Task: estimate the DFT-LDA result for Co2ZrGe2 (I4/mmm).
Answer: formation energy -0.5 eV/atom

Q: What does r2SCAN meta-GGA give for ordered In0.5Ga0.5P0.5Sb0.5 (P3m1, no. 156) (-1% (0001) biaxial strain)?
A: The electronic DOS in a window of about ±0.2 eV centered on the Fermi energy is 0.121 states/eV per atom, the strain energy is 2.075 meV/atom and the ⟨σ∥⟩ (tension positive) is -1.164 GPa.

Q: What does GGA-PBEsol give for FO2Pd (C2221, no. 20) (remark: without LO-TO splitting)?
A: The highest Γ-point phonon frequency is 1061 cm^-1.

Q: What does vdW-DF2 give for Mg2HgZnTe2S2 (Fmm2)?
A: The formation energy is -0.8 eV/atom.

Task: estimate the N12 result for BiScSe (P4/nmm, no. 129).
Answer: atomic volume 24 A^3/atom

Task: estimate the DFT-LDA result for AgCaNi2Zn2 (P-3m1, no. 164).
Answer: atomic volume 16 A^3/atom

Q: What does rVV10 give for S3Se3Sn2V (R3, no. 146) (+2.4% (0001) biaxial strain) (remark: without LO-TO splitting)?
A: The highest Γ-point phonon frequency is 340 cm^-1.

Q: What does GAM give for Se2TeY2 (Immm, no. 71)?
A: The bulk modulus K is 37 GPa.

Task: estimate the HSEsol+SOC result for CNNb3Ta (Imm2, no. 44).
Answer: electronic DOS in a window of about ±0.2 eV centered on the Fermi energy 0.585 states/eV per atom

Q: What does r2SCAN+D3(BJ)-ATM give for ordered Cs0.5Rb1.5Te0.5Se0.5 (I212121, no. 24)?
A: The calculated band gap is 2.1 eV.

Q: What does GGA-PBEsol give for ordered Cs2CdSe0.5S1.5 (Cm, no. 8)?
A: The static εr is 10.

Q: What does HSE06 hybrid DFT give for Hf2N4Nb3 (P-3m1, no. 164) (remark: doubtful: it includes the strain energy of another functional's geometry)?
A: The formation energy is -1.3 eV/atom.

Q: What does optB88-vdW give for AsPtSr (Fdd2, no. 43)?
A: The electronic DOS in a window of about ±0.4 eV centered on the Fermi energy is 0.419 states/eV per atom.

Measurements on GaSe (P63mc) find a band gap of 2.3 eV (film, 3 layers, 77 K, scanning tunnelling spectroscopy).
Task: estimate the evGW0@r2SCAN result for 4H-GaSe (+1% axial strain in the [11-20] direction).
Answer: calculated smallest valence-to-conduction band gap at the same k-point 2.118 eV

Q: What does r2SCAN meta-GGA give for GeW (P213, no. 198) (-4.5% axial strain in the [111] direction) (remark: without LO-TO splitting)?
A: The highest Γ-point phonon frequency is 320 cm^-1.

Q: What does r2SCAN0 give for CsAgSnCl6 (P312) (+6.75% shear strain between [11-20] and [1-100])?
A: The calculated band gap is 4.3 eV.